DFT results

crystal	space group	system	method	remark	result	measured
ordered In$_{0.5}$Al$_{0.5}$As$_{0.5}$Sb$_{0.5}$(11$\bar{2}$0) slab	No. 160	film thickness 6.6 Å	PET-OMat-S (machine-learned potential)	-	surface energy 0.51 J/m²	-
NbSnS$_{4}$	No. 10	sheet, 1 monolayer	PET-MAD-S 1.6 (machine-learned potential)	doubtful: it includes the strain energy of another functional's geometry	energy of formation -0.79 eV per atom	-
NiFe(10$\bar{1}$0) slab	No. 166	film thickness 5.8 Å	DFT-LDA	-	density of states within about 0.2 eV of the Fermi level 1.202 states/eV per atom; spin polarisation near the Fermi level -72.63 %; largest spin moment on one atom 2.965 μB	-
TiTaGe$_{2}$Si$_{2}$	No. 5	-	r2SCAN meta-GGA	-	volume 15.1 Å³ per atom	-
NaCuO$_{2}$	No. 12	-	GGA-PBE	-	volume 12.2 Å³ per atom	volume 11.44 Å³/atom (diffraction)
ZrGa2-type TiAl$_{2}$(010) slab	-	film thickness 12.1 Å	PET-OMat-S (machine-learned potential)	-	surface energy 1.53 J/m²	-
Hf$_{3}$SeS$_{5}$	No. 157	-	PET-OMat-S+D3(BJ) (machine-learned potential)	-	shear modulus (Hill average) 25.64 GPa; Young's modulus (Hill average) 62.64 GPa; highest zone-centre vibration of the computed cell 323.3 cm⁻¹; energy of mixing from HfSe2 and HfS2 in the P-3m1 structure 1.789 meV/atom; Poisson's ratio (Hill average) 0.222	-
MoP(11$\bar{2}$0) slab	No. 187	film thickness 9.6 Å	DFT-LDA	-	surface energy 2.87 J/m²	-
CrF$_{2}$(010) slab	No. 14	film thickness 6.9 Å	PBE+U	-	surface energy 0.86 J/m²	-
ordered InP$_{0.5}$Sb$_{0.5}$(11$\bar{2}$0) slab	No. 156	film thickness 6.6 Å	PET-OMat-S (machine-learned potential)	-	surface energy 0.35 J/m²	-
CaPd2As2	I4/mmm	(100) surface, 8.6 Å film	WC	doubtful: it includes the strain energy of another functional's geometry	surface energy 0.90 J/m²	-
AgTaO$_{3}$(11$\bar{2}$0) slab	No. 167	film thickness 11.0 Å	GGA-PBEsol	-	mean distance to the nearest neighbour 1.987 Å; distance between the film's outermost nuclei 10.34 Å; shortest distance between two atoms 1.835 Å	-